| Crystal | Space group | Case | Method | Atomic volume [Å³ per atom] | measured |
|---|---|---|---|---|---|
| AuCu2Bi3 | P-3m1 | - | PBE | 24.0 | - |
| Ge4PbC3 | P3m1 | - | PBE | 16.8 | - |
| Co2InSb | P21 | -1.5% uniaxial strain along [001] | PBEsol | 15.0 | - |
| Ba3SrTa2O9 | P-3m1 | -1% biaxial strain in the (11-20) plane | AM05 | 15.3 | unstrained Ba3SrTa2O9 (P63/mmc): volume = 16.34 Å³/atom (diffraction) |
| InScAlN3 | Cm | - | PBE | 13.6 | - |
| NdHf2Rh3Co2 | Pbam | - | PBE | 16.9 | - |
| ordered Sb2Al0.5Ga0.5N3 | Cm | - | PBE | 19.8 | - |
| dicalcium nitride | R-3m | at 1.5 GPa | PET-OMAD-S (machine-learned potential) | 22.3 | Ca2N (R-3m) at ambient pressure: volume = 24.02 Å³/atom (298 K, diffraction) |
| ordered SrZr0.5Ti0.5O3 | Fm-3m | - | MACE-MPA-0 (machine-learned potential) | 13.5 | - |
| Li2Cu2NCl | Immm | +1% biaxial strain in the (010) plane | PBEsol | 16.1 | - |
| ordered Hf0.5Ti0.5O2 | P21/m | - | SevenNet-l3i5+D3(BJ) (machine-learned potential) | 10.7 | - |
| Mo6Cr6Fe | R-3m | - | PBE | 13.5 | - |